{"compound": "strontium zirconium oxide", "space_group": "#160", "method": "GW (G₀W₀@PBE)", "theoretical band gap [eV]": 5.13}
{"compound": "In3GaP4", "space_group": "P-43m", "system": "-1% biaxial strain in the (001) plane", "method": "HSE06@PBE", "theoretical band gap [eV]": 1.58, "expt.": "In0.75Ga0.25P (P63mc): band gap = 1.6 eV (nanostructure, 10 K, photoluminescence assigned to band-to-band emission)"}
{"compound": "Pb2ZrTiO6", "space_group": "I4mm", "method": "DFT-PBEsol", "theoretical band gap [eV]": 2.23}
{"compound": "AlBN2", "space_group": "Cm", "method": "DFT-PBEsol", "theoretical band gap [eV]": 2.09}
{"compound": "SrZnSi₂O₆", "space_group": "#15", "system": "at the lattice parameters of CaZnSi₂O₆", "method": "HSE06@PBE", "theoretical band gap [eV]": 6.43}
{"compound": "cubic trilithium bismuthide", "method": "DFT-HSE06", "theoretical band gap [eV]": 0.85, "expt.": "band gap = 0.7 eV (thermal gap)"}
{"compound": "Au₄Cd", "space_group": "#166", "method": "DFT-r2SCAN", "theoretical band gap [eV]": 0.00}
{"compound": "tetraindium triselenide", "space_group": "#58", "system": "+3.6% biaxial (001) strain at constant perpendicular cell length", "method": "HSE03", "theoretical band gap [eV]": 0.39, "expt.": "unstrained In4Se3 (Pnnm): band gap = 0.62 eV (optical measurement)"}
{"compound": "SnZn₂O₃", "space_group": "#36", "method": "HSE06@PBE", "theoretical band gap [eV]": 2.70}
{"compound": "ZrBeSi", "space_group": "#194", "system": "(101̄0) biaxial strain, ε = +0.75%", "method": "DFT (LDA)", "theoretical band gap [eV]": 0.00}
{"compound": "SrHfZn2", "space_group": "P4/mmm", "method": "DFT (LDA)", "theoretical band gap [eV]": 0.00}
{"compound": "Mg₂ZnCl₆", "space_group": "#12", "system": "(001) biaxial strain, ε = -2%", "method": "HSE06@PBE", "theoretical band gap [eV]": 6.27}
{"compound": "beryllium dibromide", "space_group": "#72", "system": "-2.4% strain applied along the [001] axis", "method": "HSE06@PBE", "theoretical band gap [eV]": 6.54}
{"compound": "RhH₃", "space_group": "#167", "method": "HSE06@PBE", "theoretical band gap [eV]": 0.21}
{"compound": "ZrMoCN", "space_group": "P-3m1", "system": "+3% biaxial strain in the (0001) plane, other dimensions held", "method": "DFT-PBEsol", "theoretical band gap [eV]": 0.00}
{"compound": "ordered W₀.₅Mo₀.₅S₁.₂₅Se₀.₇₅", "space_group": "#156", "system": "(0001) biaxial strain, ε = +3%", "method": "DFT (LDA)", "theoretical band gap [eV]": 0.00}
{"compound": "MoSSe", "space_group": "#186", "system": "+2.4% biaxial (0001) strain at constant perpendicular cell length", "method": "PBE0", "theoretical band gap [eV]": 1.83, "expt.": "MoSSe (P3m1): band gap = 1.96 eV (film, 1 layer, 13 K, scanning tunnelling spectroscopy)"}
{"compound": "AgAsF4", "space_group": "Cmmm", "method": "HSE06@PBE", "theoretical band gap [eV]": 2.99}
{"compound": "HfSnSeS₃", "system": "2D sheet, ΔL/L0 = +1.6% along the in-plane direction orthogonal to a shortest lattice vector, other dimensions clamped", "method": "DFT-PBE", "theoretical band gap [eV]": 0.28}
{"compound": "AlGaO₃", "space_group": "#62", "system": "at the lattice parameters of ScGaO₃", "method": "HSE03", "theoretical band gap [eV]": 3.20, "expt.": "AlGaO3 (alloy, R-3c): band gap = 6.45 eV (film, XPS energy-loss onset)"}
{"compound": "InAlSb2", "space_group": "P3m1", "method": "DFT-PBE", "theoretical band gap [eV]": 0.18}
{"compound": "digold trioxide", "space_group": "#43", "system": "+2.4% strain applied along the [001] axis", "method": "vdW-DF-cx", "theoretical band gap [eV]": 0.97}
{"compound": "Al2B3N4P", "space_group": "Cm", "system": "at 1.5 GPa", "method": "DFT (LDA)", "remark": "doubtful: the gap is so narrow that the bands may be crossed or inverted", "theoretical band gap [eV]": 0.09}
{"compound": "KLaSi₄", "space_group": "#47", "system": "(100) biaxial strain, ε = +2%", "method": "RPBE+D3", "theoretical band gap [eV]": 0.00}
{"compound": "ordered In₀.₅Al₀.₅YN₂", "space_group": "#115", "method": "HSE06@PBE", "theoretical band gap [eV]": 1.20}
{"compound": "ordered Cd₀.₅Zn₀.₅Se", "space_group": "#115", "method": "DFT (LDA)", "theoretical band gap [eV]": 0.70, "expt.": "Cd0.5Zn0.5Se (alloy, F-43m): band gap = 2.1 eV (experimental value quoted from Adachi's 2009 compilation)"}
{"compound": "CSi₇", "space_group": "#38", "system": "uniaxial ε_[010] = +1%, ε⊥ = 0", "method": "AM05", "theoretical band gap [eV]": 0.00}
{"compound": "ordered LiTa₀.₅Nb₀.₅O₃", "space_group": "#83", "system": "under 5 GPa pressure", "method": "HSE06@PBE", "theoretical band gap [eV]": 3.92}
{"compound": "HgSiNP", "space_group": "#156", "system": "-1.5% strain applied along the [112̄0] axis", "method": "HSE06+D3(BJ)", "theoretical band gap [eV]": 0.84}
{"compound": "ordered W₀.₅Mo₀.₅Te₂", "system": "2D sheet", "method": "revPBE", "theoretical band gap [eV]": 1.18}
{"compound": "HgBa2Ca2Cu3O8", "space_group": "P4/mmm", "system": "+2.4% uniaxial strain along [100]", "method": "optB88-vdW", "theoretical band gap [eV]": 0.00}
{"compound": "Fe₂IrCo", "space_group": "#65", "method": "DFT-r2SCAN", "theoretical band gap [eV]": 0.00}